DFT results

A15 GeTa3 was studied in MACE-MPA-0 (machine-learned potential), where its ΔE_f equals -0.2 eV per atom.
Within BLYP, ZrTaSi2 (P21/m) (remark: doubtful: it includes the strain energy of another functional's geometry) is found to have a ΔE_f of -0.4 eV per atom.
ordered Ga0.5Al0.5N (#156) was studied in GGA-PBE, where its ΔE_f equals -0.9 eV per atom.
Within GGA-PBE, rhombohedral perovskite KNbO3 (R3m starting geometry) (remark: doubtful: it includes the strain energy of another functional's geometry) is found to have a ΔE_f of -2.5 eV per atom. Experiment gives KNbO3 (orthorhombic perovskite, Amm2) a formation enthalpy of -1336 kJ/mol (powder, 298 K, oxide melt solution calorimetry with thermochemical cycle).
Within SevenNet-l3i5 (machine-learned potential), ordered Ga0.75Al0.25P0.25Sb0.75 (#156) is found to have a ΔE_f of -0.2 eV per atom.
GaAl6PAs6 (Cm) was studied in AM05, where its ΔE_f equals -0.4 eV per atom.
Within GGA-PBEsol, Hf2NbSi4Ti (#47) is found to have a ΔE_f of -0.5 eV per atom.
Within rSCAN, Ti2CS (P63/mmc) (remark: doubtful: it includes the strain energy of another functional's geometry) is found to have a ΔE_f of -1.5 eV per atom.
In3Ni3Sb2 (#25) was studied in MACE-MPA-0 (machine-learned potential), where its ΔE_f equals 0.0 eV per atom.
Within r²SCAN+D3(BJ), SnPtSe4 (P2/m) is found to have a ΔE_f of -0.5 eV per atom.
Within GGA-PBE, Co2Ho2Mg (#65) is found to have a ΔE_f of -0.2 eV per atom.
B20 AuBe was studied in TPSS, where its ΔE_f equals -0.1 eV per atom.
Within GGA-PBE, CoHfNiSi2 (#119) is found to have a ΔE_f of -0.7 eV per atom.
Within revTPSS, ordered Ba0.25Ca1.75ZnS3 (#6) (remark: doubtful: it includes the strain energy of another functional's geometry) is found to have a ΔE_f of -1.7 eV per atom.
AlAs3BIn (#8) was studied in PET-OMat-S (machine-learned potential), where its ΔE_f equals -0.1 eV per atom.
ordered MoTe1.75S0.25 (#8) was studied in rev-vdW-DF2, where its ΔE_f equals -0.3 eV per atom.